DFT results

r²SCAN+D3 predicts that Sr₂BiI₂ (space group No. 166) has an average volume per atom of 42.3 Å³ per atom.
DFT (PBE) predicts that CaIrSn₃ (space group No. 152) has an average volume per atom of 24.5 Å³ per atom.
DFT (r2SCAN) predicts that MnRhPd (space group No. 129) has an average volume per atom of 14.2 Å³ per atom.
r²SCAN+U gives Gd₃CrO₅Te (space group No. 99) an average volume per atom of 16.2 Å³ per atom.
DFT (r2SCAN) predicts that Sc₄Ru₃Cu₄Zn₇ (space group No. 123) has an average volume per atom of 14.7 Å³ per atom.
r²SCAN+U predicts that Rb₃MnO₄ (space group No. 11) has an average volume per atom of 20.6 Å³ per atom.
DFT (PBE) predicts that LaNbO4 (space group I41/a) has an average volume per atom of 14.4 Å³ per atom. In experiments on LaNbO4 (C2/c), the volume is 13.85 Å³/atom (diffraction).
DFT (r2SCAN) predicts that Lu₂U₃O₁₀ (space group No. 2) has an average volume per atom of 12.7 Å³ per atom.
r²SCAN+U predicts that VO(AsO₄) (space group No. 85) has an average volume per atom of 12.3 Å³ per atom. In experiments on VO(AsO4) (P21/c), the volume is 11.92 Å³/atom (298 K, diffraction).
DFT (r2SCAN) gives CaTiSiO5 (space group Cmme) an average volume per atom of 13.3 Å³ per atom. As measured, CaTiSiO5 (P21/c) has a volume of 11.43 Å³/atom (diffraction).
DFT (r2SCAN) predicts that Cs₂TlGaH₆ (space group No. 225) has an average volume per atom of 17.0 Å³ per atom.
DFT (r2SCAN) predicts that CrCm₆O₁₂ (space group No. 148) has an average volume per atom of 14.1 Å³ per atom.
r²SCAN+U predicts that TlVF4 (space group P21/m) has an average volume per atom of 16.0 Å³ per atom.
r²SCAN+U predicts that CsLi₂FeF₆ (space group No. 107) has an average volume per atom of 14.8 Å³ per atom.
DFT (r2SCAN) gives SrSiF₆ (space group No. 166) an average volume per atom of 11.6 Å³ per atom.
DFT (r2SCAN) predicts that CdCr₂Se₃S (space group No. 44) has an average volume per atom of 21.7 Å³ per atom.